Calculated properties

| crystal | space group | system | method | remark | result | experimental value |
|---|---|---|---|---|---|---|
| Ta2W2S7Se | Cm | sheet, 1 layer | rVV10 | doubtful | ionization potential 5.85 eV | - |
| TiFe2Al5 (100) | I4/mmm | thickness t = 5.9 Å | PBEsol | - | net magnetic moment 0.55 μB per atom | - |
| TaW3S5Te3 | Pm | - | r2SCAN-L | - | density of states within about 0.4 eV of the Fermi level 0.398 states/eV per atom | - |
| NiSi2 (311) | Fm-3m | thickness t = 4.9 Å | PBEsol | - | density of states within about 0.2 eV of the Fermi level 0.434 states/eV per atom | - |
| SrIn2O4 | Fd-3m | hydrogen atom occupying an oxygen lattice site (HO), sublattice concentration 1/16 | HSE06 | - | theoretical widest gap near the Fermi level 3.302 eV; theoretical gap between filled and empty levels 0.000 eV | SrIn2O4 (Pnma): optical gap 3.8 eV (from a Tauc plot, at an unstated temperature, by diffuse reflectance, on a powder) |
| PtZn3 | - | film, in (100) orientation,, roughly 8 Å in thickness, outermost Pt sites occupied by Ni | PBEsol | doubtful | density of states within about 0.2 eV of the Fermi level 0.329 states/eV per atom | - |
| AgAl2Cu2 | P4/m | - | PBEsol | - | density of states within about 0.4 eV of the Fermi level 0.205 states/eV per atom | - |
| Cu3ZnF8 | Cm | - | HSE06 | - | largest spin moment on one atom 0.875 μB | - |